{"compound": "tetragonal Co4PdPt3", "space_group": "P4mm, tetragonal", "method": "DFT-LDA", "theoretical energy gap [eV]": 0.00}
{"compound": "orthorhombic Sn2Pb5Te7", "space_group": "Immm, orthorhombic", "system": "Immm-ordered, unlike-pair fraction 43%", "method": "r2SCAN meta-GGA", "density [g/cm^3]": 7.518, "mean nearest-neighbour distance [Å]": 3.229, "lattice parameter a [Å]": 4.589, "unit-cell parameter b [Å]": 6.490, "lattice parameter c [Å]": 32.13}
{"compound": "Zr4TiMg5", "space_group": "P4/mmm", "system": "-1% biaxial strain in the (001) plane", "method": "HSE12", "theoretical energy gap [eV]": 0.00}
{"compound": "rhombohedral ordered Al0.5Ga0.5", "space_group": "R-3m, rhombohedral", "system": "biaxially strained by -1% in the (0001) plane", "method": "OFR2", "remark": "doubtful: the k-mesh, or the interpolation on it, may be too coarse", "V/N [Å3/atom]": 16.2}
{"compound": "monoclinic ordered Cs1.5Rb0.25K0.25AuP", "space_group": "Cm, monoclinic", "method": "mBEEF", "average electron effective mass [m_0]": 0.39}
{"compound": "tetragonal HfFeMnSi2", "space_group": "I-4m2, tetragonal", "method": "r2SCAN meta-GGA", "remark": "doubtful", "G_Hill [GPa]": 76.27, "E_VRH [GPa]": 195.7, "elastic stiffness coefficient c11 [GPa]": 196.8, "elastic stiffness coefficient c12 [GPa]": 148.1, "elastic stiffness coefficient c13 [GPa]": 95.79, "elastic stiffness coefficient c33 [GPa]": 279.4}
{"compound": "triclinic C18H10Cl2O2S2", "space_group": "P-1, triclinic", "system": "+1.5% [100] uniaxial strain, lateral dimensions fixed", "method": "r²SCAN+D3(BJ)", "strain-induced change in total energy [meV per atom]": 0.122, "uniaxial normal stress (compression negative) [GPa]": 0.243}
{"compound": "triclinic C8H10N14O4", "space_group": "P-1, triclinic", "system": "biaxially strained by -1% in the (001) plane", "method": "r²SCAN+D3(BJ)", "V/N [Å3/atom]": 9.5, "measured": "unstrained C8H10N14O4 (P-1): volume 9.96 Å³/atom (150 K, diffraction)"}
{"compound": "monoclinic AlNiPt2Co2", "space_group": "C2/m, monoclinic", "method": "MS-B86bl", "remark": "doubtful: the cells may be in different spin or electronic states, so their differences needn't come from the stated change", "magnetization M [μB per atom]": 0.66}
{"compound": "hexagonal In3Cu2Ti3", "space_group": "P-62m, hexagonal", "system": "(0001) in-plane biaxial strain of +1.6%, no out-of-plane cell relaxation", "method": "GGA-PBEsol", "DOS within ~0.2 eV of EF [states/eV per atom]": 0.910, "spin polarization P close to the Fermi level [%]": -5.53, "max. atomic spin moment ms [μ_B]": 0.041, "strain-induced change in total energy [meV per atom]": 6.456, "mean biaxial stress (tension positive) [GPa]": 3.885}
{"compound": "tetragonal IrCo5", "space_group": "P4/mmm, tetragonal", "method": "PBEsol+DMFT", "largest persistent d-electron local moment in the paramagnet [μ_B]": 0.978, "largest instantaneous d-shell moment m_inst [μ_B]": 1.682, "quasi-particle mass in units of the bare band mass": 2.457}
{"compound": "ZrNb2MoS8", "space_group": "Imm2", "method": "DFT-LDA", "DOS within ~0.4 eV of EF [states/eV per atom]": 0.662}
{"compound": "Au2ZnIn3", "space_group": "Pn-3m", "method": "HSE06 hybrid DFT", "lowest optical-branch frequency at the BZ center (negative for an imaginary mode) [cm-1]": 43.34}
{"compound": "monoclinic CuGe2As3", "space_group": "Cc, monoclinic", "system": "at a pressure of 1 GPa", "method": "GGA-PBEsol", "V/N [Å3/atom]": 21.7}
{"compound": "MnPd3Ni4", "space_group": "I4/mmm", "method": "GGA-PBEsol", "remark": "without LO-TO splitting", "highest optical phonon frequency at Γ [cm-1]": 267}
{"compound": "Cs2PuCl6", "space_group": "P-3m1", "method": "GGA-PBEsol", "lattice parameter a [Å]": 7.370, "lattice parameter c [Å]": 6.029, "density [g/cm^3]": 4.230, "mean nearest-neighbour distance [Å]": 2.816, "measured": "a = 7.44, c = 6.04 Å (J1_13 type)"}